Computed values

formula; symmetry; case; method; energy of formation [eV/atom]; experimental value
PdGeO₃; C2/c; treated as non-magnetic; r2SCAN; -1.18; -
argutite (GeO₂); -; treated as non-magnetic; r2SCAN; -1.82; GeO2 (P42/mnm): formation enthalpy = -580.1 kJ/mol (298.15 K)
Ta4Si; P4/mbm; -; r2SCAN; -0.29; -
In₄C₄PH₁₂ClF₁₂; Cm; -; r2SCAN; -1.45; -
BeV2O6; P3212; -; HSE06; -2.48; -
GaCsTe₂; I4̄2d; -; HSE06; -0.81; -
VO₂; I4₁/amd; -; r2SCAN+U; -2.40; V2O4 (α, P21/c): formation enthalpy = -341.1 kcal/mol, or -2.465 eV/atom (298 K)
YAu2InSe5; P63/mmc; -; r2SCAN+rVV10; -0.56; -
SiP₂O₇; P1̄; -; r2SCAN; -2.46; -
Pd₂VTiSi₂; P2₁/m; -; r2SCAN; -0.71; -
Sr4TaP; P-3m1; -; r2SCAN; -0.46; -
CuFeInO4; P2/m; -; HSE06+D3; -1.39; -
ZrNbFe2Co2AlSn; P-4m2; -; r2SCAN+rVV10; -0.28; -
VHfAlO₆; P312; -; r2SCAN; -2.93; -
MnAg₂CO₂F₆; C2/m; -; r2SCAN; -1.90; -
Cr₂Y₂S₅; P2₁/c; -; r2SCAN+rVV10; -1.72; -
Ni₁₇Fe₃Ge₄; P6̄2m; -; r2SCAN; -0.12; -
SbI₂F; P1̄; -; r2SCAN+rVV10; -0.99; -
Mn₂SiTeF₆; C2; -; r2SCAN+U; -2.65; -
Pd₂CoTe₂; C2; -; r2SCAN; -0.20; -
KSrNbMoO6; Fddd; -; r2SCAN; -2.72; -
Fe₃Ge₂Si; P6/mmm; -; r2SCAN; -0.01; -
ordered Mg₀.₂₅Hg₀.₇₅O; P1̄; -; r2SCAN+rVV10; -1.02; -
Ni₃HgXeO₈; R3̄m; -; r2SCAN+U; -0.34; -
AlCuLa₂O₆; P2₁/c; -; r2SCAN+U; -2.97; -
PdV₃Sb₃; P3₁12; -; r2SCAN+rVV10; -0.24; -
Cr3B2; P4/mbm; -; r2SCAN; -0.31; -
anti-CdCl2-type Cs₂O; -; -; r2SCAN; -1.11; formation enthalpy = -346 kJ/mol (anti-CdCl2 type)
PbNiFeTi₂Sb; R3m; -; PBEsol; -0.34; -
PtSi₂P₄; P2/m; -; r2SCAN+rVV10; -0.39; -
CuFeRh2O5; P-6m2; -; r2SCAN+U; -1.12; -
NiTi; P31m; -; r2SCAN; -0.37; NiTi (phase not stated): formation enthalpy = -16.05 kcal/mol, or -0.348 eV/atom (298 K)